Simulation summary

When ZrSc2Al9 (P-3m1) is calculated with PET-OMAD-S (machine-learned potential), the enthalpy of formation is -0.5 eV per atom.

When VMoS4 (Amm2) is calculated with r2SCAN+D3(BJ), the enthalpy of formation is -1.1 eV per atom.

When Cd3Be2SeTe4 (I-4m2) is calculated with r2SCAN+rVV10, the enthalpy of formation is -0.5 eV per atom.

We ran PBEsol on Lu4Te3SeS3 (C2) and found that its enthalpy of formation is -1.6 eV per atom.

When BaAgIBr2 (C2/m) is calculated with PBEsol, the enthalpy of formation is -1.5 eV per atom.

When Mg₂Cd₂ZnSe₅ (#44) is calculated with PBEsol, the enthalpy of formation is -0.8 eV per atom.

We ran r2SCAN on Ca₂CuIn (#123) and found that its enthalpy of formation is -0.3 eV per atom.

When NbMoAl (#74) is calculated with PET-OMat-S (machine-learned potential), the enthalpy of formation is -0.2 eV per atom.

We ran mBEEF on SnTe (P3m1) (remark: doubtful: it includes the strain energy of another functional's geometry) and found that its enthalpy of formation is -0.1 eV per atom. Measurements on SnTe (Fm-3m) find a formation enthalpy of -60.67 kJ/mol (298 K, mass spectrometry of the vapour).

When ZnAlSbTe (#160) is calculated with PET-OMat-S (machine-learned potential), the enthalpy of formation is -0.3 eV per atom.

We ran rev-vdW-DF2 on WPt₃ (#221) and found that its enthalpy of formation is 0.0 eV per atom.

When InGa₃P₄ (#160) is calculated with r2SCAN, the enthalpy of formation is -0.5 eV per atom.

When KInH₂ (#63) is calculated with SG4, the enthalpy of formation is -0.1 eV per atom.

When K3AgBr3I (Cm) is calculated with optB88-vdW, the enthalpy of formation is -1.8 eV per atom.

When In₂PAs (#156) is calculated with PBEsol, the enthalpy of formation is -0.2 eV per atom.

When HfPbS₃Te (#156) is calculated with PET-MAD-S 1.6 (machine-learned potential) (remark: doubtful: it includes the strain energy of another functional's geometry), the enthalpy of formation is -0.9 eV per atom.